Simulation summary

Compound, Symmetry, Method, Result, lab value
omega-tungsten diboride, -, rVV10, formation energy -0.27 eV/atom, -
sylvanite AgAuTe4, -, MS2, isotropic shear modulus 22.4 GPa; isotropic Young's modulus 54.3 GPa; isotropic Poisson's ratio 0.214; elastic constant C11 61.4 GPa; elastic constant C12 22.9 GPa; elastic constant C13 18.3 GPa, -
rhombohedral aluminum hydride (AlH3), R-3c, r2SCAN0, volume 8.2 Å³/atom, "AlH3 (Pnnm): volume = 9.52 Å³/atom (293 K, diffraction)"
monoclinic tantalum trichloride (TaCl3), C2/m, optB86b-vdW, net magnetic moment 0.00 μB/atom, -
cubic Laves phase GdPt2, -, LAK, spin moment of Gd 7.14 μB, -
NaBa2Cu3S5, C2/m, HSE06, lattice constant a 16.600 Å; lattice constant b 5.554 Å; lattice constant c 10.394 Å; cell angle β 98.46 degrees, -
monoclinic H62Mg48O147Si34, Pm, revPBE, isotropic shear modulus 32.4 GPa; isotropic Young's modulus 79.5 GPa; isotropic Poisson's ratio 0.228; elastic constant C11 42.0 GPa; elastic constant C12 6.6 GPa; elastic constant C13 9.2 GPa, -
orthorhombic strontium thiogallate (SrGa2S4), Fddd, rev-vdW-DF2, lattice constant a 12.273 Å; lattice constant b 20.543 Å; lattice constant c 20.825 Å, "a = 12.222, b = 20.501, c = 20.843 Å (orthorhombic layered, single crystal, 293 K, Fddd setting, single-crystal XRD, on the paper's own axes)"